Computed values

Cu4Al3 [R3]; HSE06; formation energy per atom -0.14 eV/atom
hexagonal barium titanium oxide; r2SCAN+D3(BJ)-ATM; formation energy per atom -3.45 eV/atom [observed: BaTiO3 (P4mm): formation enthalpy -1660 kJ/mol (298 K, Barin's thermochemical tables)]
cesium potassium sodium arsenide (Cs3K2NaAs2) [C2/m, no. 12]; PBEsol; formation energy per atom -0.22 eV/atom
VCr7 [I4/mmm]; PBEsol; formation energy per atom -0.04 eV/atom
strontium calcium vanadium oxide (SrCa2V2O8) [C2/m, no. 12]; r²SCAN; formation energy per atom -3.12 eV/atom
tantalum chromium phosphide (TaCrP) [P-62m, no. 189]; PBEsol; formation energy per atom -0.77 eV/atom
ordered LaSe0.5S1.5 [Pc, no. 7]; MS1 (remark: doubtful: it includes the strain energy of another functional's geometry); formation energy per atom -1.96 eV/atom
Al2S2Se [C2/m, no. 12]; LDA (remark: doubtful: it includes the strain energy of another functional's geometry); formation energy per atom -1.04 eV/atom